With GGA-PBE, we obtain for Si4GeSn3 (Pm) an a-axis lattice constant of 7.294 angstrom, a length of lattice vector b of 4.199 angstrom, a cell parameter along the c axis of 7.305 angstrom, a density of 4.278 g cm⁻³, a mean nearest-neighbour (NN) spacing of 2.501 angstrom and an average distance between Ge and its 4 nearest neighbours of 2.567 angstrom.
With GGA-PBEsol, we obtain for a (110)-oriented tetragonal ordered Zr0.5Ti0.5N surface (No. 123) (11.0 Å film) a work function φ of 2.50 eV.
Calculations on a (11-20)-oriented trigonal Al3CuPt surface (No. 156) (4.2 Å film) with GGA-PBE yield a work function φ of 4.64 eV.
With r²SCAN+rVV10, we obtain for the neutral tungsten vacancy (V_{W}) (next to 3 S and 3 Se) in trigonal ordered WS0.5Se0.5Te (No. 156) (24-atom cell) an avg. 1NN radial relaxation around the defect (+ outward, − inward) of 0.053 angstrom and a largest host-atom relaxation distance of 0.144 angstrom.
Calculations on a neutral Al vacancy (11-fold site) in Sr5Al9 (R-3m) (28-atom cell, Sr-rich) with MACE-MPA-0 (machine-learned potential) yield a formation energy E_f of 1.02 eV.
Calculations on cubic ordered Al0.75Ga0.25N (No. 221) with CHGNet 0.3.0+D3(BJ) (machine-learned potential) yield an excess enthalpy over a mechanical mixture of Fm-3m AlN and Fm-3m GaN of 24.39 meV atom⁻¹.
With GGA-PBEsol, we obtain for Ga substituting for Si in WGeSi (C2/m) (1 in 12) a near-Fermi-level density of states (DOS, window half-width ≈ 0.4 eV) of 0.207 states/eV per atom.
With B3LYP, we obtain for tetragonal zinc orthotitanate (No. 91) a calculated largest spacing between adjacent energy levels near the Fermi level of 4.327 eV and a calculated gap between the highest occupied and lowest unoccupied levels of 4.327 eV. Measurements on Zn2TiO4 (cubic inverse spinel, Fd-3m) find an optical gap of 3.44 eV (direct Tauc plot, phase assigned within multiphase powder, diffuse reflectance Tauc plot).
Calculations on a (110)-oriented zincblende zinc selenide surface (No. 216) (6.1 Å film) with DFT-LDA yield an E_vac − E_CBM of 4.19 eV. Experimentally, the (110) surface of ZnSe (F-43m) has an electron affinity of 4.12 eV ((110) face, photoemission ionisation energy minus band gap).
Calculations on the (11-20) surface of HfWN2 (P-6m2) (7.3 Å film) with GGA-PBEsol yield a near-Fermi-level density of states (DOS, window half-width ≈ 0.2 eV) of 0.537 states/eV per atom.
With HSE06@PBE, we obtain for a sheet of Sb2Te3 (Pnma) (1 layer) an E_vac − E_CBM of 3.83 eV.
With r2SCAN meta-GGA, we obtain for a film with its surfaces parallel to the (001) planes of cesium iodide (about 12 Å thick, with Rb for the outermost Cs) a mean nearest-neighbour (NN) spacing of 3.761 angstrom, a thickness between the outermost atoms of 7.654 angstrom and a first-neighbor distance from a substitutional site to the film's host atoms of 3.695 angstrom.
Calculations on a two-dimensional (2D) nanosheet of monoclinic MoReSe4 (No. 8) (1 layer) with r²SCAN+rVV10 yield a work function φ of 4.50 eV.
Calculations on neutral antisite rhodium on the iridium sublattice (Rh_{Ir}) (site 1 of 2) in tetragonal Ir3Rh (No. 139) (32-atom cell) with GGA-PBEsol yield a near-Fermi-level density of states (DOS, window half-width ≈ 0.4 eV) of 1.026 states/eV per atom.
Calculations on the (010) surface of Ga5P4As (Cm) (5.8 Å film) with SevenNet-l3i5 (machine-learned potential) yield a surface energy of 0.71 J m-2.
Calculations on a two-dimensional (2D) nanosheet of 2H graphite (carbon) (2 layers) with DFT-LDA yield a calculated band gap Eg of 0.00 eV. Experimentally, C (P63/mmc) has a band gap of 0.0 eV (film, 1 layer, electrical transport in field-effect transistors).
Calculations on a two-dimensional (2D) nanosheet of ordered Sn0.5Ge0.5STe0.5Se0.5 with PET-MAD-S 1.6 (machine-learned potential) yield a formation enthalpy of -0.22 eV/atom.
With HSEsol, we obtain for a (10-10)-oriented trigonal ordered Sn0.5Si1.5Ge3Pb surface (No. 157) (18.7 Å film) a work function φ of 4.21 eV.
With GGA-PBEsol, we obtain for a (100)-oriented tetragonal Ni2Se2Tl surface (No. 139) (7.6 Å film) a near-Fermi-level density of states (DOS, window half-width ≈ 0.2 eV) of 1.073 states/eV per atom.
With RPBE, we obtain for tetragonal ordered Sn0.5Ge0.25Si0.25O2 (No. 82) a calculated band gap Eg of 1.75 eV.
Calculations on a two-dimensional (2D) nanosheet of alpha-tin monoxide (4 layers) with PBE+D3(BJ) yield an E_vac − E_CBM of 3.93 eV. When SnO (P4/nmm) is measured, the electron affinity is 3.8 eV (printed film about 4 nm thick, UPS).
With GGA-PBE, we obtain for rhombohedral C2SiTi (No. 160) a lowest Γ-point phonon frequency excluding acoustic modes (imaginary reported as negative) of 169.1 cm^-1.
Calculations on the (10-10) surface of AgRhO2 (P63/mmc) (7.9 Å film) with PW91 (remark: doubtful: it includes the strain energy of another functional's geometry) yield a surface energy of 1.06 J m-2.
With DFT-LDA, we obtain for a neutral fluorine interstitial (F_{i}) in trigonal GaGe2SbTe5 (No. 156) (36-atom cell) a near-Fermi-level density of states (DOS, window half-width ≈ 0.4 eV) of 0.339 states/eV per atom.